DFT results

Within DFT-HSE06, delta-AuSn (P63/mmc) (+1% uniaxial strain along [11-20]) (remark: doubtful: differences from other cells or methods may come from unequal k-meshes, smearings or other settings; without LO-TO splitting) is found to have a top zone-centre optical mode of 159 cm⁻¹.
NbV2C2 (R-3m, rhombohedral) was studied in DFT-HSE06, where its electronic density of states near the Fermi level (within about 0.2 eV) equals 0.363 states/eV per atom.
Within DFT-HSE06, TaHfSi (Fmmm, orthorhombic) is found to have a cell volume per atom of 17.1 Å3/atom.
AlBAs2 (Pmn2_1, orthorhombic) was studied in PET-OMat-S (machine-learned potential), where its Γ-point frequency of the computational cell's topmost phonon branch equals 594.0 cm⁻¹.
Ru3Pt2Ni (P4/mmm, tetragonal) (+1.5% (100) biaxial strain) was studied in SCAN, where its electronic density of states near the Fermi level (within about 0.2 eV) equals 1.180 states/eV per atom.
SnPtS2Se2 (P-6m2, hexagonal) was studied in rVV10, where its lowest optical-branch frequency at the BZ center (negative for an imaginary mode) equals -41.88 cm⁻¹.
Within DFT-r2SCAN, RbSrCO3F (P-6m2) (+1% biaxial strain in the (10-10) plane) is found to have a cell volume per atom of 16.8 Å3/atom. Experiment gives unstrained RbSrCO3F (P-6m2) a volume of 16.65 Å³/atom (293 K, diffraction).
CdNSe2S (P-1, triclinic) was studied in r2SCAN+D3(BJ), where its electronic density of states near the Fermi level (within about 0.4 eV) equals 0.183 states/eV per atom, its Γ-point frequency of the computational cell's topmost phonon branch equals 779.7 cm⁻¹ and its formation energy referenced to the R-3 phases of CdNSe3 and CdNS3 equals -5.113 meV/atom.
Within DFT-PBEsol, Ba2Cu2HfSe3S2 (C2/m) is found to have a vt (polycrystal) of 2.115 km s⁻¹ and a Debye temperature from elastic wave velocities of 247.2 K.
Within DFT-HSE06, stannite Cu2HgSnSe4 (I-42m, tetragonal) (ε = +1.5% along [110], all other strain components zero) is found to have a theoretical minimum direct band gap of 0.280 eV. Experiment gives unstrained Cu2HgSnSe4 (tetragonal, I-42m) a band gap of 0.17 eV.
Within DFT-PBEsol, CaZn2O3 (P6_3mc, hexagonal) is found to have a directional harmonic mean hole mass ⟨1/mh*⟩⁻¹ of 1.030 m_0, a Hill shear modulus of 22.83 GPa, a Hill Young's modulus EH of 64.12 GPa, an elastic tensor component C11 of 155.7 GPa and an elastic tensor component C12 of 89.80 GPa.
tetragonal potassium azide ([100] axis strained uniaxially by -2%) was studied in DFT-PBEsol (remark: without LO-TO splitting), where its top zone-centre optical mode equals 2102 cm⁻¹. When unstrained KN3 (I4/mcm) is measured, the highest zone-centre phonon is 2030 cm⁻¹ (powder, IR spectroscopy).